Computed values

| Crystal | Space group | System | Method | Remark | Result | measured |
|---|---|---|---|---|---|---|
| pyrite-type rhodium diselenide | - | - | PBE | - | density of states within about 0.4 eV of the Fermi level 0.666 states/eV per atom | - |
| Ta$_{2}$VB$_{6}$ | R-3m, No. 166 | - | rev-vdW-DF2 | - | density of states within about 0.4 eV of the Fermi level 0.395 states/eV per atom | - |
| HfZr$_{3}$N$_{4}$ | Pm-3m, No. 221 | - | PBEsol | - | density of states within about 0.4 eV of the Fermi level 0.321 states/eV per atom; shear modulus (Hill average) 161.8 GPa; Young's modulus (Hill average) 406.0 GPa; highest zone-centre vibration of the computed cell 508.4 cm⁻¹; energy of mixing from ZrN and HfN in the Fm-3m structure 0.920 meV/atom; Poisson's ratio (Hill average) 0.254 | - |
| CoRuAl2 | P4/mmm | 2 + 2 superlattice | LDA | - | density of states within about 0.4 eV of the Fermi level 0.581 states/eV per atom | - |
| L12 AgPt3 | Pm-3m | - | LAK | - | density of states within about 0.4 eV of the Fermi level 0.860 states/eV per atom | - |
| MgSc | R-3m, No. 166 | - | PBEsol | - | density of states within about 0.4 eV of the Fermi level 1.114 states/eV per atom; shear modulus (Hill average) 28.86 GPa; Young's modulus (Hill average) 73.12 GPa; elastic constant C11 110.4 GPa; elastic constant C12 30.86 GPa; elastic constant C13 15.44 GPa | - |
| ZrNb$_{3}$C$_{4}$ | Pm-3m, No. 221 | - | LDA | - | density of states within about 0.4 eV of the Fermi level 0.328 states/eV per atom | - |
| rock salt titanium carbide | Fm-3m, No. 225 | - | optB88-vdW | - | density of states within about 0.4 eV of the Fermi level 0.155 states/eV per atom | - |
| W | Im-3m | - | PBE | - | density of states within about 0.4 eV of the Fermi level 0.476 states/eV per atom | - |
| fcc rhodium | - | - | revPBE | - | density of states within about 0.4 eV of the Fermi level 1.364 states/eV per atom | - |
| Ca$_{3}$Pb | Pm-3m, No. 221 | - | PBEsol | doubtful | density of states within about 0.4 eV of the Fermi level 0.370 states/eV per atom | - |
| ZrV3 | Fm-3m | - | r2SCAN | - | density of states within about 0.4 eV of the Fermi level 1.585 states/eV per atom | - |
| Si$_{3}$C | P-4m2, No. 115 | - | revTPSS | - | density of states within about 0.4 eV of the Fermi level 0.159 states/eV per atom | - |
| TaV | Pm-3m, No. 221 | - | PBEsol | - | density of states within about 0.4 eV of the Fermi level 1.521 states/eV per atom; shear modulus (Hill average) 50.98 GPa; Young's modulus (Hill average) 141.0 GPa; highest zone-centre vibration of the computed cell 232.0 cm⁻¹; energy of mixing from V and Ta in the Im-3m structure 25.18 meV/atom; Poisson's ratio (Hill average) 0.383 | - |
| Ta$_{3}$Sn | Pm-3n, No. 223 | - | LDA | - | density of states within about 0.4 eV of the Fermi level 1.036 states/eV per atom | - |
| Zr$_{2}$TiB$_{6}$ | R-3m, No. 166 | - | PBE | - | density of states within about 0.4 eV of the Fermi level 0.117 states/eV per atom; energy of mixing from TiB2 and ZrB2 in the P6/mmm structure 37.00 meV/atom | - |
| Hf3ScB8 | P6/mmm | - | PBEsol | - | density of states within about 0.4 eV of the Fermi level 0.138 states/eV per atom; shear modulus (Hill average) 253.7 GPa; Young's modulus (Hill average) 568.7 GPa; elastic constant C11 612.0 GPa; elastic constant C12 56.32 GPa; elastic constant C13 112.4 GPa | - |
| AlB2-type VB2 | P6/mmm | - | WC | - | density of states within about 0.4 eV of the Fermi level 0.394 states/eV per atom | - |
| rock-salt HfC | Fm-3m | - | PBE | - | density of states within about 0.4 eV of the Fermi level 0.148 states/eV per atom; Drude plasma energy (mean over directions) 3.546 eV; resistivity times mean free path, ρλ (mean over directions) 27.36 10⁻¹⁶ Ω m² | - |
| KBa | Pm-3m, No. 221 | - | r2SCAN+D4 | - | density of states within about 0.4 eV of the Fermi level 1.415 states/eV per atom | - |
| ε-hafnium dihydride | - | - | TPSS | - | density of states within about 0.4 eV of the Fermi level 0.181 states/eV per atom | - |
| B2 ruthenium aluminide | - | - | PBE | - | density of states within about 0.4 eV of the Fermi level 0.756 states/eV per atom; shear modulus (Hill average) 107.9 GPa; Young's modulus (Hill average) 275.1 GPa; elastic constant C11 317.1 GPa; elastic constant C12 147.3 GPa; elastic constant C44 126.6 GPa | shear modulus 106 GPa (polycrystal, experimental column of Table 8), Young's modulus 271 GPa (polycrystal, experimental column of Table 8) |
| tin tungstate | I4$_{1}$md, No. 109 | - | RPBE | - | density of states within about 0.4 eV of the Fermi level 0.433 states/eV per atom | - |
| Sc$_{3}$PbSe$_{4}$ | Pm-3m, No. 221 | - | revPBE | - | density of states within about 0.4 eV of the Fermi level 0.615 states/eV per atom | - |